Pb3CdSe4 (C2/m) (biaxially strained by -2.25% in the (010) plane, cell otherwise fixed) was studied in HSE12, where its theoretical smallest direct gap equals 1.401 eV.
Within SOGGA11, In3GaAs3Sb (Pm) (+1.5% uniaxial deformation along [001], cell otherwise fixed) is found to have a theoretical band gap of 0.0 eV.
Within PET-OMat-S (machine-learned potential), Hf3NbCN3 (I4mm) is found to have a bulk modulus of 250 GPa.
Within EAM (force field), TaPt (P4/nmm) (-1.5% (100) biaxial strain) (remark: without LO-TO splitting) is found to have a highest zone-center phonon of 143 cm⁻¹.
Within HSEsol, ScAgZrS4 (Imma) is found to have a theoretical band gap of 1.3 eV.
Y2Sc2AlN5 (R-3m) was studied in MGGAC, where its electron effective mass equals 0.30 electron masses.
Within PET-OMat-S (machine-learned potential), LiTlS (P3m1) is found to have an elastic constant C44 of 1.05 GPa, a Poisson's ratio (Hill average) of 0.344, a longitudinal speed of sound in a polycrystal of 2.056 km/s, a transverse speed of sound in a polycrystal of 1.003 km/s and an elastic Debye temperature of 114.0 K.
Ag2AlInSeS3 (P1) was studied in HSE06 hybrid DFT, where its mean distance from Al to its 4 nearest neighbours equals 2.297 Å.
BaCuSn3 (I4mm) (+1% (100) biaxial strain) was studied in DFT (PBEsol), where its lowest optical phonon at the zone centre (negative if imaginary) equals 64.50 cm⁻¹.
Within PET-MAD-S 1.6 (machine-learned potential), InAlAsSb (Pmm2) (-1.2% (100) biaxial strain) is found to have a volume of 28 Å³ per atom.
Within HSE06 hybrid DFT, In2AlGaS4 (Cm) (biaxially strained by +1% in the (010) plane, cell otherwise fixed) is found to have a theoretical band gap of 1.7 eV.
Within HSE06 hybrid DFT, AgHg2GaSe2S2 (Fmm2) is found to have a theoretical band gap of 0.9 eV.
Within MVS, Pb3GeO8 (R-3) (remark: doubtful: the gap is so narrow that the bands may be inverted) is found to have a hole mass (harmonic mean over directions) of 1.861 m_e.
Within r²SCAN+D3(BJ)-ATM, Y2PtCu (P4/mmm) is found to have a resistivity times mean free path, ρλ (in the basal plane) of 10.13 10⁻¹⁶ Ω m² and a resistivity times mean free path, ρλ (along c) of 8.900 10⁻¹⁶ Ω m².
Within SOGGA, BaSrLa2Zn4Si4 (C2/m) is found to have a theoretical band gap of 0.0 eV.
Within DFT (PBEsol), PrRuSi (P4/nmm) (using the PrCoSi cell parameters) is found to have a density of states within about 0.2 eV of the Fermi level of 2.162 states/eV per atom, a spin polarisation near the Fermi level of 55.19 % and a largest spin moment on one atom of 1.876 μB. In experiments on unstrained PrRuSi (P4/nmm), the ordered moment is 2.67 μB (for Pr, neutron diffraction).
GaAl4As2P3 (I-4m2) was studied in PET-OMAD-S (machine-learned potential), where its volume equals 21 Å³ per atom.
Cs2PoBr6 (Fm-3m) was studied in WC, where its theoretical band gap equals 2.6 eV.
WVRh6 (P-6m2) was studied in r2SCAN meta-GGA, where its density of states within about 0.2 eV of the Fermi level equals 0.628 states/eV per atom.
Within r2SCAN meta-GGA, PbMg4Te3Se2 (C2/m) is found to have a theoretical band gap of 1.5 eV.
Within HISS, Ba4SnSiTe8 (Pm) is found to have a theoretical smallest direct gap of 1.732 eV.
In3Se2S2 (C2/m) was studied in DFT (PBEsol), where its theoretical band gap equals 0.0 eV.
Within r2SCAN meta-GGA, TaW2C2 (C2/m) is found to have a volume of 12 Å³ per atom.
HfSi (Cmcm) was studied in r²SCAN-L (remark: doubtful), where its mean Fermi velocity equals 5.145 10⁵ m/s.